Computed values

PBEsol on HSE06 bands + spin-orbit coupling run on B2NP (Pmc21), -2.4% biaxial strain in the (100) plane (remark: doubtful) finished: electron mobility averaged over all directions at 300 K = 721.9 cm² V⁻¹ s⁻¹, average electron mobility in the strained plane at 300 K = 312.3 cm² V⁻¹ s⁻¹, μe at 300 K (⊥ strained plane) = 1541 cm² V⁻¹ s⁻¹, hole mobility μh at 300 K (averaged over directions) = 927.7 cm² V⁻¹ s⁻¹, 300 K average hole mobility in the plane of the applied strain = 467.2 cm² V⁻¹ s⁻¹, out-of-plane hole mobility at 300 K (normal to the strain plane) = 1849 cm² V⁻¹ s⁻¹
MACE-MPA-0 (machine-learned potential) run on Ti6Ga2C (P-62m) finished: elastic stiffness c44 = 73.32 GPa, polycrystalline Poisson's ratio ν (Hill average) = 0.289, aggregate compressional wave velocity VP = 6.067 km s⁻¹, S-wave velocity of the polycrystalline material = 3.303 km s⁻¹, elastic-constant Debye temperature TD = 448.6 K
MACE-MPA-0+D3(BJ) (machine-learned potential) run on CuH4WNS4 (I-4) finished: frequency of the lowest Γ-point optical mode (negative values denote imaginary frequencies) = -193.2 cm^-1
DFT (r2SCAN) run on LiBaZnF6 (P312) finished: formation energy from the elements = -2.93 eV/atom
PET-OMAD-S (machine-learned potential) run on NaCdP (P4/nmm) finished: formation energy from the elements = -0.30 eV/atom
DFT-PBEsol run on Zr3Ag (Pm-3n) finished: computed band gap = 0.00 eV
DFT (r2SCAN) run on Na2CaHfTe4 (P2/m), under biaxial strain of -2.4% in the (001) plane, other dimensions fixed finished: energy relative to the unstrained structure = 9.798 meV per atom, average in-plane stress (tensile positive) = -2.251 GPa
WC run on CaRhP (P-6m2) finished: formation energy from the elements = -0.99 eV/atom
MS-B86bl run on GaBiS2 (P2/c) finished: volume per atom = 22.9 Å^3/atom
DFT-PBEsol run on LaRh2PtB (P4/mmm) finished: ρ0λ within the basal plane = 45.37 10⁻¹⁶ Ω m², ρλ along the c-axis = 69.69 10⁻¹⁶ Ω m², polycrystalline Poisson's ratio ν (Hill average) = 0.359, aggregate compressional wave velocity VP = 4.730 km s⁻¹, S-wave velocity of the polycrystalline material = 2.216 km s⁻¹, elastic-constant Debye temperature TD = 297.9 K
PET-OMat-S (machine-learned potential) run on Sc2Ag2C (R-3m) finished: formation energy from the elements = -0.33 eV/atom
DFT-PBEsol run on Ca4CdTe5 (I4/mmm) finished: mh* (harmonic average over directions) = 0.379 m_e, G_VRH = 24.66 GPa, isotropic Young's modulus in the Voigt–Reuss–Hill (VRH) scheme = 62.00 GPa, elastic stiffness c11 = 74.42 GPa, elastic stiffness c12 = 35.27 GPa
SevenNet-l3i5 (machine-learned potential) run on MgTiCu4 (F-43m) (remark: without LO-TO splitting) finished: top zone-centre optical mode = 359 cm^-1
revTPSS run on Rh4TiAl5 (P4/mmm) (remark: doubtful: it includes the strain energy of another functional's geometry) finished: formation energy from the elements = -0.94 eV/atom
HSEsol+SOC run on NbPd6Sn (P4/mmm) finished: density of states N(E) averaged over approximately EF ± 0.2 eV = 0.422 states/eV per atom
r²SCAN+rVV10 run on karelianite (V2O3) finished: formation energy from the elements = -2.69 eV/atom [measured: formation enthalpy -290 kcal/mol (298 K)]
PET-OMAD-S (machine-learned potential) run on LaAgMgGa4 (P4/mmm) finished: bulk modulus B = 62 GPa
HSEsol run on YCuTl5 (P4/mmm) finished: computed band gap = 0.00 eV
DFT (r2SCAN) run on W2GeC (P63/mmc), using the Nb2GeC cell parameters finished: average nearest-neighbour interatomic distance = 2.324 Å, average of the 3 shortest interatomic distances from the W site = 2.177 Å
MACE-MPA-0 (machine-learned potential) run on SrAgCu2 (R-3m) finished: elastic stiffness c44 = 13.09 GPa, polycrystalline Poisson's ratio ν (Hill average) = 0.328, aggregate compressional wave velocity VP = 3.341 km s⁻¹, S-wave velocity of the polycrystalline material = 1.691 km s⁻¹, elastic-constant Debye temperature TD = 200.0 K
hybrid DFT (HSE06) run on ordered BaZn0.75Cd0.25Sn (Imm2) finished: computed band gap = 0.00 eV
hybrid DFT (HSE06) run on WRu2Zn (P4/mmm) finished: frequency of the lowest Γ-point optical mode (negative values denote imaginary frequencies) = 109.3 cm^-1
MS-PBEl run on NbWSe2Te2 (P3m1) (remark: doubtful: it includes the strain energy of another functional's geometry) finished: formation energy from the elements = -0.43 eV/atom
hybrid DFT (HSE06) run on 2H-WTe2 (P63/mmc) finished: computed band gap = 1.26 eV [measured: WTe2 (1T' monolayer, Pmn21): band gap 0.06 eV (monolayer, film, ARPES)]